{"formula": "Hf1 Nb1 Pt1 Se6", "sg": "P3m1", "xc": "PBE+D3(BJ)", "calculated band gap [eV]": 0.00}
{"formula": "Al1 Bi1 O6 Sr2", "sg": "Fm-3m", "xc": "HSE06", "calculated band gap [eV]": 1.34}
{"formula": "In3GaAl2Sb6", "sg": "Cm", "xc": "PBEsol", "remark": "doubtful: the gap is so narrow that the bands may be crossed or inverted", "calculated band gap [eV]": 0.10}
{"formula": "Ag1 Al1 Li5 Sn1", "sg": "R3m", "xc": "LDA", "calculated band gap [eV]": 0.00}
{"formula": "NaNbO3 (sodium niobium oxide)", "sg": "Amm2", "xc": "HSE06@PBE", "calculated band gap [eV]": 3.93, "experimental value": "NaNbO3 (orthorhombic perovskite, Pbcm): band gap = 3.45 eV"}
{"formula": "RbKSe3", "sg": "Cmc21", "xc": "HSE06@PBE", "calculated band gap [eV]": 1.50}
{"formula": "Ge1 N8 Si5", "sg": "Pm", "case": "+1.5% (001) biaxial strain", "xc": "PBE", "calculated band gap [eV]": 3.70}
{"formula": "C1 Hf1 N1 Ti1", "sg": "R-3m", "case": "-2% uniaxial strain parallel to [11-20]", "xc": "PBEsol", "calculated band gap [eV]": 0.00}
{"formula": "zinc-blende gallium(III) phosphide", "sg": "F-43m", "xc": "HSE06", "calculated band gap [eV]": 2.35, "experimental value": "band gap = 2.34 eV (zinc blende, 10 K)"}
{"formula": "MoSe2 (molybdenum diselenide)", "case": "two-dimensional structure", "xc": "HSE06", "calculated band gap [eV]": 2.06}
{"formula": "TaNbP2", "sg": "Imm2", "case": "+3% biaxial strain in the (001) plane", "xc": "PBEsol", "calculated band gap [eV]": 0.00}
{"formula": "Si4 Ti1 W1", "sg": "Amm2", "xc": "rSCAN", "calculated band gap [eV]": 0.00}